Computed values

With PBEsol, we obtain for Ir3Zn2Al (P-3m1, no. 164) a bulk modulus of 242 GPa.
With r2SCAN+U, we obtain for magnesium chromite (MgCr2O4) (Fd-3m, no. 227) a bulk modulus of 187 GPa. As measured, it has a bulk modulus of 189 GPa (spinel).
Calculations on Tc6IrSi (P-6m2, no. 187) with r2SCAN yield a bulk modulus of 320 GPa.
With r2SCAN, we obtain for SrAgHfTaO6 (P21) a bulk modulus of 170 GPa.
Calculations on Ti4TaB4N3 (P-3m1) with PBEsol yield a bulk modulus of 293 GPa.
Calculations on Ho2Mg3Ga6Al9 (R-3m, no. 166) with r2SCAN yield a bulk modulus of 72 GPa.
With r2SCAN, we obtain for Re3Ru2OsB9 (P-62m) a bulk modulus of 344 GPa.
With r2SCAN, we obtain for CaGa2N2 (R-3m) a bulk modulus of 135 GPa.
Calculations on Mg5SnO4(BO3)2 (P2/m, no. 10) with r2SCAN yield a bulk modulus of 148 GPa.
With r2SCAN, we obtain for Sr3SnS (Pnma, no. 62) a bulk modulus of 34 GPa.
With r2SCAN+rVV10, we obtain for In2Te3Se2 (C2/m, no. 12) a bulk modulus of 21 GPa.
Calculations on Cs2NaErF6 (Fm-3m) with r2SCAN yield a bulk modulus of 39 GPa.
Calculations on Rb2Bi (Pnma) with r2SCAN yield a bulk modulus of 11 GPa.
With r2SCAN+rVV10, we obtain for In3SnO6 (R-3, no. 148) a bulk modulus of 74 GPa.
Calculations on Nb2MoSe (P4/nmm) with r2SCAN yield a bulk modulus of 76 GPa.
With r2SCAN+rVV10, we obtain for Ta2Fe2SnTe (P-4m2, no. 115) a bulk modulus of 189 GPa.